Mg3SnBr6Cl2 (#164)
functional: r2SCAN+rVV10 with independent particles and G0W0's gap
IPA optical dielectric constant: 3.53
Abbe no.: 31.0
spread of the absorption onset energy E_onset between polarisations: 0.00 eV
absorption coefficient at 230 nm: 27.11 per μm

Ge(SeO3)2 (#205)
functional: hybrid DFT (HSE06)
computed minimum direct band gap: 5.82 eV
experimental value: Ge(SeO3)2 (P21/c): band gap 5.27 eV (powder, optical diffuse reflectance)

Mg2RuH6 (Fm-3m)
functional: r2SCAN+rVV10
calculated density: 3.62 g cm⁻³
E_compound − E_competing phases: -103 meV per atom
atomization energy per atom: 3.11 eV/atom

TlFeSe2 (#12)
functional: r2SCAN+rVV10
electron band mass: 2.61 m_e

La3Pt4 (#220), without spin polarization
functional: DFT (r2SCAN)
calculated density: 11.66 g cm⁻³
atomization energy per atom: 6.10 eV/atom
DOS at E_F: 0.49 per eV per atom

RbCdF3 (Pm-3m)
functional: r2SCAN+rVV10
computed minimum direct band gap: 5.67 eV

Rb3ScP2 (#72)
functional: DFT (r2SCAN)
Fröhlich coupling constant for electrons: 1.90
large electron polaron binding energy: 45.3 meV
Fröhlich α_h: 2.62
large hole polaron binding energy: 62.5 meV
high-frequency relative permittivity used in polaron modelling: 5.01
static dielectric constant used in the polaron calculation: 10.6

PdZrCl6 (#12)
functional: HSE06+D3
formation enthalpy: -1.5 eV/atom

LaMgPb (#189)
functional: DFT (PBE)
computed energy band gap: 0.0 eV

K2TlCl3 (#123)
functional: r2SCAN+rVV10
calculated density: 4.07 g cm⁻³
E_compound − E_competing phases: 21 meV per atom
atomization energy per atom: 3.26 eV/atom

Dy2Pd3PbBi (#160)
functional: a learned potential, at 300 K with vibrations, on a structure that the potential relaxed and DFT didn't
volume at 300 K from a machine-learned potential including vibrational effects: 21.82 Å3/atom

CsBi2ClF6 (#38)
functional: r2SCAN+rVV10
computed energy band gap: 5.1 eV